How well do first-principles methods describe K8(H6TeO6)(P8O24)·2H2O (P-1)?

Volume. Calculations give 13.36 Å³/atom with r2SCAN. Experiment gives 13.42 Å³/atom (diffraction).